First-principles data

According to HSE06, PbCu₂BeSe₄ [Ama2, no. 40] has a computed Eg of 0.0 eV.
At the LDA level, CoFe₂ [Cmcm, no. 63] shows an atomic volume of 11 A^3/atom.
According to PBEsol, Ga₂Co₅Mn [I4/mmm, no. 139] ((110) in-plane biaxial strain of +2%) has a cell length a of 4.004 angstrom, a unit-cell edge length c of 11.49 angstrom, a calculated density of 8.823 g/cm³, a nearest-neighbor distance averaged over all atoms of 2.449 angstrom, a shortest Ga–neighbor distance in the first coordination shell of 2.495 angstrom and a distance from gallium to the furthest atom in its first coordination sphere of 2.496 angstrom.
At the PBEsol level, MgSnO3 [R32] shows a formation enthalpy of -2.2 eV per atom.
At the HSE06 level, MgCN2 [R-3m] (-1% biaxial strain in the (11-20) plane) shows a computed Eg of 5.2 eV.
At the PBEsol+DMFT level, AlPd₄ [I4/m, no. 87] shows a long-time d-shell moment in the paramagnet (maximum over sites) of 0.012 μ_B, an instantaneous d-shell moment (maximum over sites) of 0.676 μ_B and a mass enhancement m*/m of 1.051.
According to PBEsol, MgCaRb₂Sb₂ [P4̄m2, no. 115] has a single-crystal elastic constant C33 of 32.01 GPa, a single-crystal elastic constant C44 of 8.47 GPa, a Poisson's ratio from the Hill-averaged bulk and shear moduli of 0.262, a longitudinal wave velocity of the polycrystalline aggregate of 3.188 km/s, a transverse wave speed cT in a polycrystalline solid of 1.811 km/s and a Debye temperature from elastic constants of 181.0 K.
According to r2SCAN, SnGaYSi [P4/mmm, no. 123] ((110) in-plane biaxial strain of +2%) has an out-of-plane strain normal to (110) of -1.102 %.
At the r2SCAN level, Bi₃La₆PSe₂ [C2/m, no. 12] shows a cell length a of 19.66 angstrom, a unit-cell parameter b of 4.506 angstrom, a unit-cell edge length c of 9.028 angstrom, a calculated density of 7.037 g/cm³, a nearest-neighbor distance averaged over all atoms of 3.119 angstrom and a conventional-cell β of 103.2 °.
At the MACE-MPA-0+D3(BJ) (machine-learned potential) level, CrKTeO₆ [P312, no. 149] (under 5 GPa) shows an atomic volume of 14 A^3/atom.
According to RPA@r²SCAN, Co2Ti3Ge4 [C2/m] (remark: doubtful: it includes the strain energy of another functional's geometry) has a formation enthalpy of -0.4 eV per atom.
According to r2SCAN, Hg3Zn2S5 [I-4m2] (+1% uniaxial strain along [001], other dimensions held) has a hole effective mass mh* harmonically averaged over directions of 0.195 m₀, a strain energy per atom of 0.544 meV per atom and a uniaxial stress (+ tensile, − compressive) of 0.857 GPa.
At the PBEsol level, PbW₃ [Pm3̄n, no. 223] (remark: doubtful: two programs disagree under PBEsol) shows an extinction coefficient at 589 nm of 3.298.
According to SevenNet-0 (machine-learned potential), Al₆RhCo [R3m, no. 160] has a bulk modulus B of 93 GPa.
At the r2SCAN level, Cu₃IrAg₄ [C2/m, no. 12] shows a formation enthalpy of 0.2 eV per atom.
At the PET-OMAD-S (machine-learned potential) level, Nb₅Te₄ [I4/m, no. 87] ((001) in-plane biaxial strain of +1%) shows an atomic volume of 22 A^3/atom. Experimentally, unstrained Nb5Te4 (I4/m) has a volume of 21.63 Å³/atom (diffraction).
According to r2SCAN, Ir2Pb5 [C2/c] has a d_avg (Pb site to first-shell neighbours) of 3.294 angstrom.
At the PBEsol level, AsSbSeTe2 [C2] (at 3 GPa) shows an atomic volume of 26 A^3/atom.
According to r2SCAN, Zn₂Na₂SbAs [P4̄m2, no. 115] has a single-crystal elastic constant C11 of 66.03 GPa, a single-crystal elastic constant C12 of 39.35 GPa, a single-crystal elastic constant C13 of 24.93 GPa, a single-crystal elastic constant C33 of 82.15 GPa and a single-crystal elastic constant C44 of -13.14 GPa.
According to PBEsol, TaLiSe₃ [R3c, no. 161] (remark: without LO-TO splitting) has an ω_max(Γ) of 311 cm⁻¹.
According to BEEF-vdW, InCu₆Pt [P6̄m2, no. 187] has an atomic volume of 14 A^3/atom.
At the BEEF-vdW level, L12 Ir₃V (under 2 GPa) shows a single-crystal elastic constant C44 of 263.9 GPa, a Poisson's ratio from the Hill-averaged bulk and shear moduli of 0.221, a longitudinal wave velocity of the polycrystalline aggregate of 5.743 km/s, a transverse wave speed cT in a polycrystalline solid of 3.437 km/s and a Debye temperature from elastic constants of 468.8 K.
At the PET-OMat-S (machine-learned potential) level, Fe₂MoTiAs₄ [Pm, no. 6] (remark: without LO-TO splitting) shows an ω_max(Γ) of 310 cm⁻¹.
At the PBEsol level, In₃Pt₂ [P3̄m1, no. 164] (ε_[112̄0] = -1%, uniaxial) (remark: doubtful) shows a strain energy per atom of 0.644 meV per atom.
According to PET-OMat-S (machine-learned potential), PtSnS₄ [Imma, no. 74] has a formation enthalpy of -0.4 eV per atom.
According to HSE06, SnMg₂S₄ [I4̄2m, no. 121] ((100) in-plane biaxial strain of +2.4%) has a computed Eg of 3.6 eV. Measurements on unstrained SnMg2S4 (orthorhombic, Pnma) find a band gap of 2.05 eV (approximate).
According to HSEsol+SOC, Al₂PtTa₄Nb [Pm, no. 6] has an atomic volume of 16 A^3/atom.
At the EAM (force field) level, 4H-Ag (uniaxial [0001] strain of -3%, laterally clamped) shows a strain energy per atom of 9.384 meV per atom and a uniaxial stress (+ tensile, − compressive) of -6.109 GPa.
According to WC, IrCo₅ [P4/mmm, no. 123] has a computed Eg of 0.0 eV.
According to PBEsol+DMFT, AlVBi₂O₆ [P4/mmm, no. 123] has a long-time d-shell moment in the paramagnet (maximum over sites) of 1.881 μ_B and an instantaneous d-shell moment (maximum over sites) of 2.134 μ_B.
At the HSE06 level, CmS2 [Fm-3m] shows a computed Eg of 0.0 eV.
According to TM, CuCrO2 [P63/mmc] (+1.5% biaxial strain in the (0001) plane, other dimensions held) has a magnetic moment of 0.8 Bohr magnetons per atom.